Fe1 O2 Y1 [R-3m, no. 166] was studied in DFT-r2SCAN, where its cell volume per atom equals 15.6 A^3/atom.
CuRh2O6 [Pnnm] was studied in DFT-r2SCAN, where its cell volume per atom equals 10.1 A^3/atom.
Within DFT-r2SCAN, Lu2 N2 Pd1 [I4/mmm, no. 139] is found to have a formation energy of -1.60 eV/atom.
Within DFT-PBE, B1 O4 V2 [F-43m, no. 216] is found to have a maximum atomic magnetic moment μ_max of 1.10 Bohr magnetons, a magnetization of 0.20 T, an absolute spin polarisation at the Fermi level of 9 % and a min(E_non-FM) − E_FM of 61 meV per magnetic atom.
GdSc2B6 [P6/mmm] was studied in DFT-r2SCAN, where its rigidity modulus equals 170 GPa and its Young's modulus equals 388 GPa.
arsenic [Pmma, no. 51] was studied in DFT-r2SCAN, where its ρ equals 4.52 g/cm³, its energy above the lowest-energy combination of other phases equals 20 meV per atom and its cohesive energy equals 2.86 eV/atom. Measurements on As (R-3m) find a cohesive energy of 302.5 kJ/mol (atomisation enthalpy). Measurements on As (trigonal, R-3m) find a density of 5.7 g/cm³ (native mineral).
Mn2OF3 [Cmcm] (transition: Curie) was studied in r2SCAN+U fit to orders, where its MFA Curie temperature from a fit to different magnetic orderings equals 311 K, its Curie–Weiss temperature Θ_CW from exchange parameters fitted to magnetic orderings equals 276 K, its magnon band width W_mag (fit to spin configurations) equals 70 meV and its spin-wave stiffness constant from a fit to the energies of magnetic configurations equals 35 meV Å².
Mg5 Mn2 O8 [Immm, no. 71] was studied in DFT-r2SCAN, where its ρ equals 3.98 g/cm³, its energy above the lowest-energy combination of other phases equals 29 meV per atom and its cohesive energy equals 5.18 eV/atom.
AgO [P21/c] was studied in DFT-PBE, where its ρ equals 7.16 g/cm³, its energy above the lowest-energy combination of other phases equals 30 meV per atom and its cohesive energy equals 2.89 eV/atom. Experimentally, it has a density of 7.44 g/cm³ (293 K).
Within r2SCAN+rVV10, TaOBr3 [P42/mnm] is found to have a ρ of 5.63 g/cm³, an energy above the lowest-energy combination of other phases of -8 meV per atom and a cohesive energy of 4.78 eV/atom.
Within r2SCAN+rVV10, molybdic anhydride [P-1, no. 2] is found to have a bulk modulus B_0 of 57 GPa.
Within DFT-r2SCAN, As1 Hg3 I1 O4 [Pc, no. 7] is found to have a formation energy of -0.73 eV/atom.
Fe2 O6 Tc1 Zn1 [R3, no. 146] was studied in DFT-r2SCAN, where its ρ equals 5.93 g/cm³, its energy above the lowest-energy combination of other phases equals 40 meV per atom and its cohesive energy equals 5.04 eV/atom.
In6 Pt5 [P4/mmm, no. 123] was studied in DFT-PBE, where its rigidity modulus equals 20.8 GPa and its Young's modulus equals 59 GPa.
Within r2SCAN+U, Ac2Ti3O9 [P4/mmm] is found to have a net magnetic moment μ of 0.00 μ_B/atom.
Within DFT-HSE06, Cl1 I2 Ir1 [C2/m, no. 12] is found to have a theoretical electronic band gap of 2.28 eV.
Within PBE force theorem, Monte Carlo, Mn4Ni3CuAs4 [P-43m] (transition: Curie) is found to have a Curie temperature T_C from force-theorem exchange parameters of 647 K.
Within r2SCAN+rVV10, Br1 I1 Nb1 S2 [P-1, no. 2] is found to have an E_exf of 14.1 meV/Å^2, a monolayer ionization potential of 5.79 eV, a net magnetic moment per unit area of a freestanding monolayer of 0 μB per nm², a theoretical smallest direct bandgap minus fundamental bandgap of an isolated layer of 0.07 eV and a theoretical bulk-to-monolayer band-gap widening of 0.21 eV.
Fe3VO6 [P1] was studied in r2SCAN+U, where its ρ equals 4.73 g/cm³ and its energy above the lowest-energy combination of other phases equals 74 meV per atom.
Au3 Bi1 S3 [R3c, no. 161] was studied in DFT-HSE06, where its theoretical electronic band gap equals 1.71 eV.
Bi1 Cu2 F8 Rb1 [I422, no. 97] was studied in DFT-r2SCAN, where its cell volume per atom equals 14.9 A^3/atom.
Within r2SCAN+rVV10, Cd1 Hg1 Te2 [P212121, no. 19] is found to have a ρ of 7.05 g/cm³ and a cohesive energy of 2.07 eV/atom.
Within DFT-r2SCAN, Hf2 Os1 Re3 [P63/mmc, no. 194] is found to have a bulk modulus B_0 of 279 GPa.
Within r2SCANh, manganese(IV) oxide [I41/amd, no. 141] is found to have a maximum atomic magnetic moment μ_max of 2.49 Bohr magnetons, a magnetization of 0.00 T and a min(E_non-FM) − E_FM of -39 meV per magnetic atom. When MnO2 (P42/mnm) is measured, the ordered moment is 2.34 μB (for Mn).